Simulation summary

When orthorhombic MgGeN2 [No. 33] is calculated with HSE06, the lattice parameter a is 5.488 Å, the unit-cell edge length b is 6.592 Å, the c lattice constant is 5.160 Å, the ρ is 4.446 g/cm3, the average nearest-neighbor distance is 1.906 Å and the average distance from Ge to its 4 nearest neighbors is 1.858 Å. Experimentally, MgGeN2 (Pna21) has a = 5.494, b = 6.611, c = 5.166 Å (wurtzite-derived orthorhombic, powder, on the paper's own axes) and a density of 4.41 g/cm³ (X-ray density, X-ray powder diffraction).
When Hg substituting for Al in Al2CS [P-4m2] (1 in 16) is calculated with LDA (remark: doubtful: it includes the strain energy of another functional's geometry), the substitution energy is 3.6 eV.
When the point defect Al(Si) (site 4 of 7) in SnSi7 [No. 25] (1 in 28) is calculated with HSE06, the calculated largest energy gap near the Fermi level is 0.214 eV and the calculated E_LUMO − E_HOMO is 0.000 eV.
When WRe4Ta2 [No. 12] is calculated with r2SCAN+SOC (remark: doubtful: it includes the strain energy of another functional's geometry), the E_mix (ref. Ta2W5 and Ta2Re5, both C2/m) is -38.82 meV/atom.
We ran SevenNet-l3i5+D3(BJ) (machine-learned potential) on Zr2N2O [No. 139] and found that its Hill shear modulus is 29.37 GPa, its aggregate Young's modulus Y (VRH) is 82.56 GPa, its elastic stiffness constant C11 is 161.6 GPa, its elastic stiffness constant C12 is 125.5 GPa, its elastic stiffness constant C13 is 131.0 GPa and its elastic stiffness constant C33 is 244.9 GPa.
We ran PBEsol on the (11-20) surface plane of RuWB4 [No. 187] (5.8 Å film) and found that its mean density of states in a window of roughly ±0.2 eV centred on EF is 0.454 states/eV per atom.
We ran r2SCAN-L on Ge8Se5S3 [Cm] (remark: doubtful: it includes the strain energy of another functional's geometry) and found that its formation energy per atom is -0.2 eV/atom.
We ran r2SCAN on the (001) surface plane of NiPd2 [No. 139] (21.8 Å film) and found that its mean density of states in a window of roughly ±0.2 eV centred on EF is 0.980 states/eV per atom, its spin polarisation near the Fermi level is -70.75 % and its largest atomic spin magnetic moment is 1.046 μ_B.
When a neutral Al-on-Pt antisite in PtNi3Al4 [I4/mmm] (32-atom cell) is calculated with HSE06, the mean density of states in a window of roughly ±0.4 eV centred on EF is 0.260 states/eV per atom.
When SnMg4Ge3N8 [No. 1] is calculated with PET-OMAD-S (machine-learned potential), the V/N is 12 Å³ per atom.
We ran HSE06 on Cl substituting for O in Fr3OI [P63/mmc] (1 in 6) and found that its calculated largest energy gap near the Fermi level is 2.169 eV and its calculated E_LUMO − E_HOMO is 0.000 eV.
We ran r2SCAN on the point defect Ba(K) in Cd2SrK2O4 [No. 12] (1 in 6) and found that its substitution energy is -1.7 eV.
When IrRuMgGe [No. 216] is calculated with SevenNet-l3i5 (machine-learned potential), the aggregate compressional wave velocity VP is 4.916 km s⁻¹, the vt (polycrystal) is 2.340 km s⁻¹ and the Debye temperature (elastic) is 322.7 K.
We ran PBEsol on the (001) surface of RbSbS2 [P-1] (11.5 Å film) and found that its γ_surf is 0.2 J/m^2.
We ran BEEF-vdW on the (100) surface plane of BiBa4I5 [No. 71] (10.3 Å film) and found that its VBM depth below vacuum is 3.5 eV.
When the point defect As(Se) in AgLaSrSeTe2 [No. 63] (1 in 6) is calculated with PBEsol (remark: doubtful), the net magnetic moment of the simulation cell (spin only) is 0.408 μ_B and the largest atomic spin magnetic moment is 0.099 μ_B.
We ran r2SCAN+D3(BJ) on a 2D slab of CaSr2I6 [No. 12] (2 layers) and found that its energy of cleavage is 0.2 J/m^2.
We ran WC on Al3Ni2Nb [No. 123] and found that its calculated band gap is 0.0 eV.
When Sn5RhLa [No. 123] is calculated with HISS, the mean density of states in a window of roughly ±0.4 eV centred on EF is 0.378 states/eV per atom.
When the (101) surface plane of In4Pd4Mg5 [No. 87] (9.9 Å film) is calculated with r2SCAN, the average nearest-neighbor distance is 2.658 Å, the geometric slab thickness excluding atomic radii is 9.220 Å and the min. internuclear distance is 2.558 Å.
We ran r2SCAN on the (11-20) surface plane of PbMgSe2 [No. 160] (8.0 Å film) and found that its EA is 3.0 eV.
When the (101) surface plane of SnV2 [No. 139] (6.1 Å film) is calculated with HSE12, the calculated band gap is 0.0 eV.
When Sn3Se3S [No. 11] is calculated with HISS (remark: doubtful: the gap is so narrow that the bands may be crossed or inverted), the calculated band gap is 0.1 eV.
We ran PBEsol on Sn3Y2La3 [No. 193] and found that its mean density of states in a window of roughly ±0.4 eV centred on EF is 1.020 states/eV per atom.
We ran PET-OMAD-S (machine-learned potential) on Sc4AsP2S [No. 65] and found that its V/N is 18 Å³ per atom.
We ran PBEsol on the neutral point defect V(Si) (site 1 of 5) in GeSi8C3 [No. 25] (24-atom cell) and found that its mean density of states in a window of roughly ±0.4 eV centred on EF is 0.242 states/eV per atom.
When ScAlN2 [P-4m2] is calculated with r2SCAN+rVV10, the calculated band gap is 2.5 eV.
We ran HSEsol on Cu3Ni7 [No. 12] and found that its calculated band gap is 0.0 eV.
We ran SevenNet-0 (machine-learned potential) on BaIr4Ge6 [I-42m] (remark: doubtful: the cell is unstable against strain in DFT) and found that its elastic stiffness constant C44 is 33.11 GPa, its polycrystalline Poisson's ratio ν (Hill average) is 0.413, its aggregate compressional wave velocity VP is 3.829 km s⁻¹, its vt (polycrystal) is 1.472 km s⁻¹ and its Debye temperature (elastic) is 185.6 K.
When Cr2MoAu12 [I4/m] is calculated with PET-OMat-S (machine-learned potential), the V/N is 17 Å³ per atom.
We ran PBEsol on the neutral point defect V(Cr) (site 2 of 2) in CrMoC2 [No. 164] (32-atom cell, from the pure elements) and found that its E_f is 4.9 eV.
When MnTi2CrZr2 [No. 63] is calculated with HISS (remark: doubtful: it relaxed to a cell whose proportions differ from the given one's by over 8%), the mean density of states in a window of roughly ±0.4 eV centred on EF is 0.613 states/eV per atom.